DFT results

[HISS] Ca-Zn-Cu-Sn compound Ca₄ZnCu₅Sn₂ [Amm2]: computed energy gap = 0.00 eV
[PBEsol] potassium lithium hafnium sulfide K₂Li₂HfS₄ [C2/m], +2.25% shear strain between [010] and [001] (remark: doubtful): directionally averaged hole effective mass (harmonic mean) = 0.678 m_e
[PBEsol] iridium antimonide IrSb [F-43m]: E_form = 0.33 eV/atom
[r2SCAN] Rh-Ir compound Rh₈Ir [I4/mmm], at 4 GPa: lattice constant a = 8.047 angstrom, unit-cell edge length c = 3.793 angstrom, crystal density = 13.73 g/cm^3, average nearest-neighbor distance ⟨dNN⟩ = 2.672 angstrom, average of the 12 shortest interatomic distances from the Ir site = 2.675 angstrom
[r2SCAN] Sn3O [P4/mmm]: R(589 nm) = 66.01 %, index of refraction n for 589 nm light = 2.442, optical constant k at λ = 589 nm = 4.111, index of refraction n for 193 nm light = 0.759, optical constant k at λ = 193 nm = 1.739
[PBEsol] cobalt silicide CoSi [C2/m]: bulk elastic modulus = 213 GPa; vs experiment: CoSi (P213): bulk modulus = 207 GPa
[rev-vdW-DF2] InGaSSe [P3m1]: second-order elastic constant C33 = 31.59 GPa, second-order elastic constant C44 = 10.86 GPa, Poisson's ratio (Hill) = 0.257
[HSE06] bismuth sulfide BiS₂ [C2/m], at 4 GPa: lattice constant a = 15.62 angstrom, cell parameter along the b axis = 3.941 angstrom, unit-cell edge length c = 11.00 angstrom, crystal density = 6.806 g/cm^3, average nearest-neighbor distance ⟨dNN⟩ = 2.429 angstrom, distance from sulfur to the closest atom in its first coordination shell = 2.025 angstrom
[HSE06+D3] C₁₀H₇I₂NO₃S [P-1]: computed minimum direct band gap = 3.533 eV
[r²SCAN+rVV10] Co-Pt compound CoPt [Pnma]: density of states within about 0.2 eV of the Fermi energy = 0.624 states/eV per atom, spin polarization P close to the Fermi level = -57.62 %, highest spin moment of any atom = 2.149 Bohr magnetons; vs experiment: CoPt (P4/mmm): ordered moment = 1.7 μB (for Co, on a powder)
[PBEsol] W2NbAl5 [I4/mmm]: bulk elastic modulus = 163 GPa
[r2SCAN] Sc6LuGaO [F-43m]: V/N = 20.9 A^3/atom